Compound & Symmetry & System & Theory & Cell volume per atom [Å³ per atom] & expt. \\
\hline
rock-salt TiC & - & uniaxial strain ε = +0.75% along [001] & GGA-PBEsol & 9.9 & unstrained TiC (Fm-3m): volume 10.13 Å³/atom (diffraction) \\
Pt$_{5}$Ag$_{3}$ & Cmmm & - & PET-OMat-S (machine-learned potential) & 16.2 & - \\
Al2NP & P3m1 & -0.5% biaxial strain in the (0001) plane & GGA-PBEsol & 14.9 & - \\
zinc-blende AlAs & F$\bar{4}$3m & (111) biaxial strain, ε = +2% & r²SCAN & 23.6 & unstrained AlAs (F-43m): volume 22.67 Å³/atom (diffraction) \\
Cs$_{2}$MgI$_{2}$Cl$_{2}$ & I4/mmm & uniaxial strain ε = -1.5% along [100] & GGA-PBEsol & 35.6 & - \\
GeSiC$_{2}$ & R3m & - & WC & 11.8 & - \\
InAl7N5AsP2 & Pm & -2% uniaxial strain along [010] & GGA-PBEsol & 14.4 & - \\
SnSi$_{2}$Ge & Cm & - & PET-OMat-S (machine-learned potential) & 24.7 & - \\
PbSnSeTe & C2/m & - & LDA & 28.7 & - \\
MoPt & Pmma & - & MACE-MPA-0 (machine-learned potential) & 15.2 & - \\
ScPdCu & Cmcm & - & PET-OMat-S (machine-learned potential) & 16.6 & - \\
MoRuNi$_{2}$ & Pmm2 & - & revTPSS & 12.3 & - \\